r2SCAN+U gives a random alloy of YVxCo1−xO3 (x = 0.75) (space group #62) an E_form of -3.14 eV/atom. r2SCAN meta-GGA predicts that SrGa4O7 (space group #15) has an E_form of -2.30 eV/atom. r2SCAN+U gives a random alloy of GdxY1−xVO3 (x = 0.75) (space group #62) an E_form of -3.25 eV/atom. r2SCAN meta-GGA gives Bi4FeS7 (space group C2/m) an E_form of -0.42 eV/atom. r2SCAN+rVV10 predicts that MgAl2Se4 (space group #166) has an E_form of -1.13 eV/atom. r2SCAN+U predicts that double perovskite Ca2CoReO6 has an E_form of -2.43 eV/atom. r2SCAN meta-GGA predicts that a random alloy of Pt3Ge0.5Al0.5 (space group I4/mcm) has an E_form of -0.53 eV/atom. r2SCAN meta-GGA predicts that Ti5MoN6 (space group C2/m) has an E_form of -1.68 eV/atom. r2SCAN+rVV10 predicts that CuAuBr4 (space group C2/c) has an E_form of -0.26 eV/atom. r2SCAN meta-GGA predicts that BaYCo2O5 (space group #51) has an E_form of -2.36 eV/atom. In the lab, BaYCo2O5 (P4/mmm) shows a formation enthalpy of -2044 kJ/mol (with 5.018 oxygen atoms per formula unit, at 298 K, by solution calorimetry). r2SCAN+rVV10 gives a random alloy of (BixEu1−x)2Te3 (x = 0.9585) (space group #166) an E_form of -0.32 eV/atom. r2SCAN meta-GGA gives C-type Lu2Si2O7 an E_form of -3.48 eV/atom. r2SCAN meta-GGA gives a random alloy of AgGa0.5In0.5O2 (space group R-3m) an E_form of -1.31 eV/atom. r2SCAN meta-GGA predicts that a random alloy of (NbxSb1−x)2O5 (x = 0.75) (space group #15) has an E_form of -2.53 eV/atom. r2SCAN meta-GGA predicts that a random alloy of MgxCr1−xS (x = 0.875) (space group #225) has an E_form of -1.56 eV/atom. r2SCAN+U gives a random alloy of V0.25Ti0.75O2 (space group C2/m) an E_form of -3.08 eV/atom. r2SCAN+rVV10 gives SnS (space group Cmc21) an E_form of -0.52 eV/atom. In experiments on SnS (Pnma), the formation enthalpy is -101.8 kJ/mol, or -0.5275 eV/atom (298 K). r2SCAN+rVV10 gives SbAs2 (space group #12) an E_form of 0.04 eV/atom. r2SCAN meta-GGA gives a random alloy of ScVxP1−xO4 (x = 0.25) (space group #141) an E_form of -3.15 eV/atom. r2SCAN meta-GGA predicts that Ti5Te4 (space group #87) has an E_form of -0.79 eV/atom. r2SCAN+rVV10 gives NaVO2(IO3)2·H2O (space group #4) an E_form of -1.21 eV/atom. r2SCAN meta-GGA gives Sc5AsS4 (space group #71) an E_form of -2.01 eV/atom. r2SCAN meta-GGA gives Zn3InGaO6 (space group #160) an E_form of -1.79 eV/atom. r2SCAN meta-GGA predicts that a random alloy of ZnTixGe1−xO3 (x = 0.125) (space group #148) has an E_form of -1.86 eV/atom. r2SCAN meta-GGA gives Cs2KRh(CN)6 (space group #14) an E_form of -0.28 eV/atom. r2SCAN meta-GGA predicts that Sc5S7 (space group #12) has an E_form of -2.16 eV/atom. r2SCAN meta-GGA gives a random alloy of ZnO1−xTex (x = 0.067) (space group #216) an E_form of -1.48 eV/atom. r2SCAN meta-GGA gives pentlandite-type Co8RuS8 an E_form of -0.47 eV/atom. r2SCAN meta-GGA gives a random alloy of Pd1−xPtx (x = 0.508) (space group #225) an E_form of -0.03 eV/atom. r2SCAN+rVV10 gives La4GeSe3 (space group #139) an E_form of -2.03 eV/atom. r2SCAN meta-GGA predicts that a random alloy of TixMg1−xB2 (x = 0.75) (space group #191) has an E_form of -0.84 eV/atom. r2SCAN+rVV10 predicts that PrTe2Se (space group #63) has an E_form of -1.35 eV/atom.